DFT results

ordered Ga0.25Al0.75As [No. 160]; DFT (PBE); calculated band-gap energy: 1.06 eV; vs experimental value: Ga0.25Al0.75As (alloy, F-43m): band gap 2.0 eV (300 K, indirect, Schottky barrier photoresponse)
Co1 Ge1 Ni1 Si1 [No. 26], uniaxial strain ε = -3% along [100]; DFT (PBEsol); electronic density of states near the Fermi level (within about 0.2 eV): 0.356 states/eV per atom; strain energy: 2.206 meV per atom; uniaxial stress (tension positive): -1.757 GPa
MnPt2Pd9 [P-3m1]; DFT (PBE); highest spin moment of any atom: 3.830 μB
Bi1 Sb3 Se2 Te4, two-dimensional (2D) nanosheet; DFT (LDA); calculated smallest valence-to-conduction band gap at the same k-point: 0.927 eV
ilmenite-type CaSnO3; rev-vdW-DF2; volume per atom: 13.8 Å3/atom; vs experimental value: volume 13.29 Å³/atom (diffraction)
Ga1 In1 O4 Zn1 [No. 160], uniaxial strain ε = -0.5% along [11-20]; PBE+D3(BJ); volume per atom: 12.1 Å3/atom
ordered GaTe0.5Se0.5, two-dimensional (2D) nanosheet, +4.5% uniaxial strain along the shortest lattice vector, other dimensions fixed; DFT (r2SCAN); strain energy: 13.15 meV per atom; σ2D (uniaxial, tensile positive): 2.798 N/m
Mg1 O6 Pb2 Te1 [No. 225], (001) biaxial strain, ε = +1.5%; DFT (r2SCAN); mass density: 8.488 g/cc; average distance from each atom to its closest neighbor: 2.116 Å; minimum first-shell coordination distance d_min of Te: 1.913 Å; longest Te–X distance (X = first-shell neighbor): 1.933 Å; relative change in the (001) interplanar spacing: -1.195 %